First-principles data

With GGA-PBEsol, we obtain for GaAlBi2 in P3m1, trigonal a DOS near EF (about ±0.2 eV) of 0.041 states/eV per atom.
With MEAM (force field), we obtain for fluorite-type platinum dialuminide ((001)-plane biaxial strain: +1%) an energy difference ΔE with respect to the unstrained lattice of -1.909 meV atom⁻¹ and a direction-averaged in-plane stress σip (positive for tension) of -1.175 GPa.
With GGA-PBEsol, we obtain for InN in P63/mmc a cell volume per atom of 12.9 Å³ per atom. As measured, InN (P63mc) has a volume of 15.39 Å³/atom (diffraction).
Calculations on cristobalite-type boron phosphate in I-4, tetragonal with GGA-PBE yield a cell volume per atom of 11.0 Å³ per atom. Measurements on it find a volume of 10.38 Å³/atom (diffraction).
Calculations on In (indium) in Fm-3m, cubic with r²SCAN+D3(BJ) (remark: doubtful: the k-mesh, or the interpolation on it, may be too coarse) yield a DOS near EF (about ±0.2 eV) of 0.404 states/eV per atom and an average Fermi velocity of 15.94 10⁵ m/s.
With MACE-MPA-0 (machine-learned potential), we obtain for HfNbTi2O8 in P2, monoclinic (remark: without LO-TO splitting) a highest-frequency Γ mode without LO–TO splitting of 639 cm^-1.
Calculations on rock salt sodium iodide ((111)-plane biaxial strain: -0.5%) with PET-OMAD-S+D3(BJ) (machine-learned potential) yield an energy difference ΔE with respect to the unstrained lattice of 0.150 meV atom⁻¹ and a direction-averaged in-plane stress σip (positive for tension) of -0.153 GPa.
With r²SCAN+rVV10, we obtain for ZrTiN2 in R-3m a theoretical Eg of 0.00 eV.
Calculations on Ti4V3N7 in C2/m (+2% uniaxial strain along [100]) with r²SCAN yield an a of 9.947 Å, a unit cell dimension b of 2.936 Å, a lattice parameter c of 8.917 Å, a D_calc of 5.667 g/cm³, an average nearest-neighbor distance ⟨dNN⟩ of 2.058 Å and a shortest N nearest-neighbour distance of 2.013 Å.
With GGA-PBEsol, we obtain for FeCoPtNi in Pmmm, orthorhombic (+2% [010] uniaxial strain, lateral dimensions fixed) a DOS near EF (about ±0.2 eV) of 0.728 states/eV per atom, a spin polarization around the Fermi energy of -45.39 %, a highest spin magnetic moment among all atomic sites of 2.868 μB and a stress along the uniaxial loading direction (positive for tension) of 6.248 GPa.
Calculations on Ga2B2AsSb3 in Pm, monoclinic with GGA-PBEsol yield an enthalpy of formation of 0.33 eV/atom.
Calculations on MoCrO3S3 in Pm, monoclinic with PET-OMAD-S+D3(BJ) (machine-learned potential) yield a lowest optical phonon frequency at Γ (imaginary shown as negative) of 55.18 cm^-1.